DFT results

Crystal, Symmetry, System, Functional, Remark, Result, experimental value
NbW3S8, P-6m2, -, LDA, -, "near-Fermi-level density of states (DOS, window half-width ≈ 0.4 eV) 0.188 states/eV per atom", -
cubic Rb₂SbNbO₆, Fm3̄m, -, r2SCAN, doubtful, hole effective mass m_h* harmonically averaged over directions 1.346 m_0, -
Sc3V3N8, P-6, -, HSE06, -, computed smallest direct gap 1.999 eV, -
hexagonal ordered Ta₀.₅Nb₀.₅P, P6̄m2, -, PBEsol, -, ΔH_f -1.05 eV atom⁻¹, -
rhombohedral NaCuCl₂, R3̄m, -, r2SCAN+rVV10, -, computed smallest direct gap 2.122 eV, -
WNbTe₄, -, 2D sheet, r2SCAN, -, lattice constant a 3.375 Å; cell parameter along the b axis 6.552 Å; mean distance to the closest neighbouring atom 2.777 Å; thickness t measured between outermost atomic centres 4.255 Å; minimum first-shell coordination distance d_min of Nb 2.759 Å; distance from Nb to its farthest first-shell neighbor 2.950 Å, -
Zn4SbB3O10, Cm, +1% uniaxial strain along [100], PET-MAD-S 1.6 (machine-learned potential), -, V/N 11.0 A^3/atom, -
Ni4SiGe3, Pm, +2% biaxial strain in the (001) plane, PBEsol, -, V/N 13.0 A^3/atom, -
wurtzite CuI, P63mc, -, PBE+D4, -, computed smallest direct gap 1.219 eV, CuI (F-43m): band gap = 3.1 eV (approximate value)
hexagonal ZrReS₂Se₂, P6̄m2, -, rev-vdW-DF2, -, ΔH_f -0.72 eV atom⁻¹, -
HgGaSSe, -, "2D sheet, biaxial in-plane strain ε = +1%", PBE, -, mean distance to the closest neighbouring atom 2.531 Å; thickness t measured between outermost atomic centres 5.608 Å; minimum first-shell coordination distance d_min of Se 2.861 Å; distance from Se to its farthest first-shell neighbor 2.861 Å, -
FeSi-type cobalt monosilicide, -, +1% biaxial strain parallel to (001), PBEsol, -, min. optical phonon freq. at Γ (imag. as negative) 192.5 cm-1, -
monoclinic SnSi₂O₆, C2, +1.2% biaxial strain parallel to (100), SevenNet-l3i5 (machine-learned potential), -, V/N 15.0 A^3/atom, -
BeTe, F-43m, -, PBE, -, V/N 22.7 A^3/atom, -
SnGe2Se3, P-3m1, +1% biaxial strain in the (0001) plane, PBEsol, -, E_strained − E_unstrained 1.428 meV/atom; mean in-plane stress σ_∥ (positive = tensile) 0.981 GPa, -
orthorhombic TlCoHfF₇, Cmcm, -, PBE+U, -, V/N 14.9 A^3/atom, -
tetragonal ordered Na₀.₅Li₀.₅I₃O₈, P4̄, pressurized to 10 GPa, PBE, -, change in cell volume -22.67 %, -
1T-titanium diselenide, -, -, PBE+D3(BJ), -, "near-Fermi-level density of states (DOS, window half-width ≈ 0.2 eV) 0.313 states/eV per atom; Fermi-surface average of v_F 4.198 10⁵ m/s; ħω_p (directional average) 2.821 eV; ω_p (basal plane) 3.094 eV; Drude plasma energy ħω_p along the c axis 2.172 eV; ρ × λ (directional average) 30.16 10⁻¹⁶ Ω m²", "plasma energy = 0.992 eV (single crystal, in the basal plane, 300 K, Drude-Lorentz fit to infrared reflectance)"
orthorhombic AlB₃Sb₂P₂, Pmm2, -, r2SCAN+rVV10, -, "near-Fermi-level density of states (DOS, window half-width ≈ 0.2 eV) 0.176 states/eV per atom", -
orthorhombic ordered Cd₀.₇₅Hg₀.₂₅S₀.₅Se₀.₅, Pmm2, -, mBJ+SOC, -, hole effective mass m_h* harmonically averaged over directions 0.419 m_0, -
cubic Ru₃Si, Fm3̄m, -, vdW-DF2, -, "near-Fermi-level density of states (DOS, window half-width ≈ 0.2 eV) 1.311 states/eV per atom; Fermi-surface average of v_F 2.355 10⁵ m/s; spin polarisation near the Fermi level 7.31 %; largest single-site spin moment (m_max) 0.956 μ_B", -
L10 AuCu, P4/mmm, -, CHGNet 0.3.0 (machine-learned potential), -, elastic tensor component C44 22.91 GPa; VRH Poisson's ratio 0.443; aggregate compressional wave velocity V_P 3.297 km s⁻¹; isotropic aggregate V_S 1.057 km s⁻¹; Debye temperature Θ_D from the average sound velocity 145.3 K, -
rhombohedral GaAlO₃, R32, +1.5% biaxial strain parallel to (0001), PBEsol, -, relative change in the (0001) interplanar spacing -0.936 %, -
monoclinic ZrSnSe₄, P2/m, -3% biaxial strain parallel to (100), PBE+D3(BJ), -, lattice constant a 6.177 Å; cell parameter along the b axis 3.657 Å; unit cell dimension c 6.509 Å; theoretical density 5.940 g/cc; mean distance to the closest neighbouring atom 2.682 Å; minimum first-shell coordination distance d_min of Se 2.673 Å, -
monoclinic ordered W₀.₅Mo₀.₅Si₂, P2, "(001) biaxial strain, ε_∥ = +3%, ε_⊥ = 0", PBEsol, -, mean distance to the closest neighbouring atom 2.574 Å; minimum first-shell coordination distance d_min of Si 2.565 Å; distance from Si to its farthest first-shell neighbor 2.769 Å, -
VSi, Fm-3m, -, r2SCAN, -, V/N 14.4 A^3/atom, -
monoclinic GaB₃N₂P₂, Cm, -, revPBE+D3(BJ), doubtful: it includes the strain energy of another functional's geometry, ΔH_f -0.18 eV atom⁻¹, -
CuAu-ordered Al₀.₅In₀.₅As, P4̄m2, uniaxially strained by -0.8% along [110], PBE, -, computed smallest direct gap 0.689 eV, -
KO3Cl phase II, R3m, on the lattice of KO3Br, PBE+D3(BJ), -, "relative permittivity ε_r (electronic contribution, averaged over directions) 2.417; long-wavelength refractive index n_∞ averaged over polarisation directions 1.555; birefringence (n_e − n_o) -0.125", "unstrained KO3Cl (P21/m): size of the birefringence = 0.115 (at 589 nm); unstrained KO3Cl (monoclinic, P21/m): refractive index = 1.409 (at 589 nm, lower of two listed indices)"
ZrNiSi2, P4/mmm, -, PBE, -, "near-Fermi-level density of states (DOS, window half-width ≈ 0.2 eV) 0.478 states/eV per atom", -
beta-indium monoselenide, -, +1.5% biaxial strain parallel to (0001), HSE06@PBE, -, computed smallest direct gap 0.698 eV, "InSe (P63/mmc): band gap = 1.34 eV (as the energy of the lowest free exciton, at 17 K, by optical absorption, on a single crystal)"
Zn2SSe, P3m1, -1% uniaxial strain along [0001], PBEsol, -, effective mass of electrons 0.13 m_0, -